Simulation summary

## Sc4SeS2 in R-3m
DFT (r2SCAN) results
E_form: -1.73 eV atom⁻¹

## La2ZnIrO6 in P21/c, (001) surface, ending in 2 O over ZnIr, from the bulk band edges
DFT (r2SCAN) results
conduction band minimum below the vacuum level: 4.61 eV

## Cu2RhCl6 in P-1
r²SCAN+rVV10 results
magnetic moment: 0.11 μ_B/atom

## Hf0.5Ti0.5Si in Pnma, random alloy
DFT (r2SCAN) results
mean Ti–Si NN distance: 2.66 Å
mean Hf–Si NN distance: 2.71 Å

## PuBrCl in P3m1
r²SCAN+rVV10 results
calculated band gap energy Eg of the free-standing monolayer: 0.00 eV
calculated monolayer band gap in one spin channel: 4.54 eV

## Sr2InTaO6 in C2/m, Sr on In's site
r²SCAN with HSE06 band edges results
luminescence band width at 300 K for capture of an electron by the defect with charge 0: 0.76 eV

## chalcopyrite silver thiogallate in I-42d, interstitial gallium
hybrid DFT (HSE06) results
ε(3+/1+) − Ev: 0.58 eV
Ec − ε(3+/1+): 1.67 eV

## BaSr3F8 in Pm-3m, Sr vacancy
r²SCAN with HSE06 band edges results
remark: further charges may be stable
number of unpaired electrons per defect of charge -1: 1
number of unpaired electrons per defect of charge -2: 0.00

## zinc oxide, defect pair of copper incorporated on the zinc sublattice and sulfur incorporated on the oxygen sublattice
hybrid DFT (HSE06) results
remark: Cu_Zn–S_O(+4) may not be converged; Cu_Zn–S_O can rearrange into a lower defect
net spin magnetic moment ms at defect charge +4: 1 μ_B

## Ba3Lu4O9 in R3
DFT (r2SCAN) results
volume per atom: 16.1 Å³ per atom
experiment: volume = 16.24 Å³/atom (diffraction)

## platinum(II) iodide in P21/c
hybrid DFT (HSE06) results
calculated band gap energy Eg of the free-standing monolayer: 2.55 eV

## α-silicon nitride in P31c, oxygen incorporated on the nitrogen sublattice, 6c site (0.0, 0.69, 0.04), most favorable growth conditions for this defect
r²SCAN with HSE06 band edges results
formation energy (EF = Eg/2): 1.68 eV

## ordered HgSe0.25S0.75 in Pmn21
r²SCAN+rVV10 results
E_form: -0.20 eV atom⁻¹

## O3-NaRhO2 in R-3m, antisite rhodium on the sodium sublattice
r²SCAN with HSE06 band edges results
remark: further charges may be stable
number of unpaired electrons per defect of charge 0: 2

## beta-magnesium molybdate, neutral oxygen vacancy defect, under O-rich conditions, 8j site with fractional coordinates 0.14, 0.36, 0.61
DFT (r2SCAN) results
formation enthalpy: 4.69 eV

## A-lanthana, defect pair of silicon incorporated on the lanthanum sublattice and zirconium incorporated on the lanthanum sublattice
hybrid DFT (HSE06) results
remark: the host may rearrange around Si_La–Zr_La(-2)
association energy (n-type limit, EF = Ec, positive if bound): 0.75 eV

## monoclinic gallium(III) oxide, defect pair of nitrogen incorporated on the oxygen sublattice and sulfur incorporated on the oxygen sublattice
PBE0 results
remark: N_O–S_O(+5) may not be converged; the host may rearrange around N_O–S_O(+5)
ε(5+/3+) − Ev: 1.36 eV

## Hf2TiS6 in C2/m, niobium incorporated on the titanium sublattice
r²SCAN+rVV10 with HSE06 band edges results
PL FWHM (300 K, hole capture, initial charge 0): 0.32 eV

## Sr2ZnF6(011) in Cmce, outermost layer a half layer of Sr, subsurface 3 F, a half layer of Sr, ZnF4 (out of Zn2F6) and 2 Sr, from the bulk band edges
DFT (r2SCAN) results
IP: 5.39 eV

## yttrium hexaboride in Pm-3m, dilute Si solute
DFT (r2SCAN) results
remark: it replaces Y
ΔH_sol at saturation: 2.43 eV
volume change ΔV: 5.5 Å³ per solute atom

## Ba3CaRu2O9(01-11) in P-3m1, outermost layer Ba2O (out of Ba3O), subsurface O, from the bulk band edges
hybrid DFT (HSE06) results
conduction band minimum below the vacuum level: 1.43 eV

## BaAl4O7 in Pnma, potassium incorporated on the barium sublattice
DD-RSH-CAM results
remark: further charges may be stable
ε(0/1-) − Ev: 2.46 eV
Ec − ε(0/1-): 5.90 eV

## SrCuAs in P63/mmc, As vacancy
r²SCAN with HSE06 band edges results
remark: further charges may be stable
ε(1+/0) − Ev: 0.51 eV
Ec − ε(1+/0): 0.03 eV

## cubic scandia, aluminum interstitial
hybrid DFT (HSE06) results
ε(3+/1+) − Ev: 4.59 eV
Ec − ε(3+/1+): 1.13 eV
ε(1+/0) − Ev: 4.70 eV
Ec − ε(1+/0): 1.02 eV
ε(0/1-) − Ev: 5.25 eV
Ec − ε(0/1-): 0.47 eV

## Tl2NiI4Br2 in C2/m
r²SCAN+U+rVV10 results
magnetic moment: 0.00 μ_B/atom

## NaAlGe(101) in P4/nmm, outermost layer Na, subsurface Al
DFT (r2SCAN) results
electron work function: 2.65 eV

## FeCo3Si4(01-12) in R3, outermost layer Si, subsurface CoSi and Fe
DFT (r2SCAN) results
electron work function: 5.02 eV

## half-Heusler HfCoSb in F-43m, C on Sb's site
r²SCAN with HSE06 band edges results
ZPL (e⁻ capture at q = 0): 1.08 eV
lattice relaxation energy for electron capture by the 0 charge state: 0.32 eV
average vibrational quantum for electron capture by a centre of charge 0: 19 meV
Huang–Rhys factor S (lower bound, electron capture, q = 0): 16.6
configuration-coordinate crossing-point barrier for electron capture by the 0 charge state: 0.44 eV
peak photon energy emitted if electron capture by the 0 charge state is radiative: 0.76 eV

## BaSbF5(100) in Pbcm, outermost layer 2 F, subsurface Sb
DFT (r2SCAN) results
occupied surface-state level above the bulk VBM: 0.11 eV
isotropic part of the surface stress tensor (positive for tension): 0.3 N/m

## ZrSi2O6 in C2/c, (100) surface, ending in 2 O over Si and O, from the bulk band edges
DFT (r2SCAN) results
conduction band minimum below the vacuum level: 3.17 eV

## iron(III) niobate(010) in C2/m, outermost layer FeNbO4, subsurface FeNbO4, from the bulk band edges
r²SCAN+U results
conduction band minimum below the vacuum level: 4.35 eV

## strontium fluorovanadate in P63/m, antisite fluorine on the oxygen sublattice, 12i site at (0.09, 0.34, 0.57)
r²SCAN with HSE06 band edges results
remark: further charges may be stable
number of unpaired electrons per defect of charge +1: 0.00
number of unpaired electrons per defect of charge 0: 1